Computed values

Crystal; Symmetry; System; Theory; Remark; Net magnetic moment [μB per atom]; experiment
W3Co; Pm-3n; -; PBEsol+SOC; -; 0.30; -
L10 iron platinum; -; at 3 GPa; DFT (r2SCAN); -; 1.78; FePt (P4/mmm) at ambient pressure: net moment = 1.7 μB/atom
MnNb2O6; C2/m; -; PBEsol+SOC; -; 0.56; -
CrTaAs2; P-3m1; -; HSEsol; -; 0.00; -
HfFePt2; P4/mmm; -; DFT (r2SCAN); -; 0.53; -
tetragonal AuV; P4/nmm; -; LAK; -; 0.50; -
tau-manganese aluminum; P4/mmm; +1% uniaxial strain along [100]; hybrid DFT (HSE06); -; 1.84; -
Rh5Co; P4/mmm; -; optB86b-vdW; -; 0.00; -
ZrV2S3Se3; P3m1; -; M06-SX; -; 0.23; -
trigonal Ni2Pt7; P-31m; +2.4% biaxial strain in the (11-20) plane, other dimensions held; hybrid DFT (HSE06); -; 0.58; -
tetragonal ZnAu6Mo; P4/mmm; -; r2SCAN-L; doubtful: a missing or small moment may come from starting with too little spin, or none; 0.00; -
tetragonal PdFeZr2; P4/mmm; -; vdW-DF-cx; -; 0.20; -
tetragonal Cu2Cr3; I4/mmm; at 4 GPa; PBEsol+SOC; doubtful; 0.62; -
hexagonal Au5Mn; P-62m; +2.25% shear strain between [0001] and [1-100]; DFT (r2SCAN); -; 0.75; -
orthorhombic AuPtIrMn; Pmmm; on the lattice of TiIrPtAu; DFT (r2SCAN); -; 1.14; -
Cr5FeIr2N2; I4/mmm; -; hybrid DFT (HSE06); -; 2.17; -